We ran SevenNet-l3i5 (machine-learned potential) on ZrRhGa intermetallic [Pnma] and found that its wavenumber of the lowest-lying optical phonon at the Brillouin zone centre (negative if imaginary) is 62.15 cm-1.
We ran SevenNet-l3i5 (machine-learned potential) on TlIF6 [R-3m] and found that its ΔEf is -1.70 eV per atom.
When CrPd2 intermetallic [Cmcm] is calculated with SOGGA (remark: not the ground state), the magnetization M is 1.09 μ_B/atom.
We ran DD-r2SCANH on Lu8O8H7F [R3m] (5 GPa) and found that its calculated VBM–CBM gap is 5.18 eV.
We ran PET-OMAD-S (machine-learned potential) on ZrTa3Al2 intermetallic [Fmm2] and found that its modulus of rigidity (Hill average) is 69.58 GPa, its modulus of elasticity (Hill average) is 180.0 GPa, its νH is 0.294, its speed of sound (longitudinal, polycrystalline) is 4.691 km/s, its vt (polycrystal) is 2.535 km/s and its elastic-constant Debye temperature TD is 323.9 K.
When the yttrium selenide Y2Se3 [P-3m1] is calculated with GW (G0W0@PBEsol), the calculated VBM–CBM gap is 1.97 eV.
Experiment gives SiO2 (amorphous) an electron mass of 0.5 m_e (film, tunnelling effective mass, thermally grown thin oxide, Fowler-Nordheim tunnelling). We ran GGA-PBEsol on α-cristobalite SiO2 ([001]–[100] shear strain: +2.25%) and found that its effective mass of electrons is 0.55 m_e.
When the gallium aluminum nitride Ga2AlN3 [P3m1] ((0001) in-plane biaxial strain of +2%) is calculated with G0W0+BSE, the n at 589 nm including e–h interaction is 2.249.
Experimentally, SnSe (GeS-type orthorhombic (Phase I), Pnma) has a bulk modulus of 39.8 GPa (powder, 300 K, EOS fit to synchrotron XRD P-V data). We ran r²SCAN on the tin selenide SnSe [P-6m2] and found that its bulk modulus is 46 GPa.
We ran MACE-MPA-0 (machine-learned potential) on Mn2Fe3In3 intermetallic [Pmmm] and found that its bulk modulus is 105 GPa.
We ran r²SCAN on Ti2Ta2CoAl7 intermetallic [Imm2] and found that its average volume per atom is 15.3 Å^3/atom.
In experiments on unstrained Al2SiO5 (kyanite, P-1), the band gap is 9.4 eV (300 K, normal-incidence specular reflectance). We ran r²SCAN on kyanite (Al2SiO5) (+2% biaxial strain parallel to (001), zero out-of-plane strain) (remark: doubtful: a label or description may not fit the structure that was computed) and found that its calculated VBM–CBM gap is 6.25 eV.
We ran HSE on ScO3 [Cmcm] and found that its calculated VBM–CBM gap is 0.00 eV.
We ran HISS on La2Hg6SiGe [Amm2] (at the lattice parameters of La2Zn6SiGe) and found that its calculated VBM–CBM gap is 0.00 eV.
We ran HSE on the strontium lead oxide SrPbO3 [Pm-3m] and found that its νH is 0.275, its speed of sound (longitudinal, polycrystalline) is 5.487 km/s, its vt (polycrystal) is 3.057 km/s and its elastic-constant Debye temperature TD is 411.3 K.
We ran GGA-PBEsol on Ta2CrZn intermetallic [P4/mmm] (remark: without LO-TO splitting) and found that its top zone-centre optical mode is 257 cm-1.
When Ag6Sn intermetallic [R-3m] is calculated with r²SCAN, the a is 4.675 angstrom, the c is 20.25 angstrom, the crystal density is 9.957 g cm⁻³ and the avg. NN distance rNN is 2.831 angstrom.
Measurements on C14H10N4 (P-1) find a = 6.359, b = 6.931, c = 7.068 Å (296 K, on the paper's own axes). We ran r2SCAN+D3(BJ) on C14H10N4 [P-1] and found that its a is 6.291 angstrom, its b is 6.690 angstrom, its c is 7.016 angstrom, its crystal density is 1.481 g cm⁻³ and its avg. NN distance rNN is 1.163 angstrom.
When SbAl4BAs6 [P3m1] is calculated with OFR2, the average DOS within approximately ±0.4 eV of the Fermi level is 0.346 states/eV per atom.
When Cd5Ir6Al [Immm] is calculated with r2SCAN+SOC, the average volume per atom is 16.1 Å^3/atom.
We ran HSE on B6P2AsSb3 [P3m1] and found that its calculated VBM–CBM gap is 0.67 eV.
We ran PET-MAD-S 1.6 (machine-learned potential) on the barium hafnium selenide Ba2HfSe4 [I4/mmm] and found that its average volume per atom is 31.1 Å^3/atom.
When the lutetium zirconium nitride LuZrN2 [P4/mmm] is calculated with PET-OMat-S (machine-learned potential), the average volume per atom is 12.6 Å^3/atom.
We ran GGA-PBEsol on the hafnium cobalt phosphide HfCo2P2 [P-3m1] and found that its ΔEf is -0.98 eV per atom.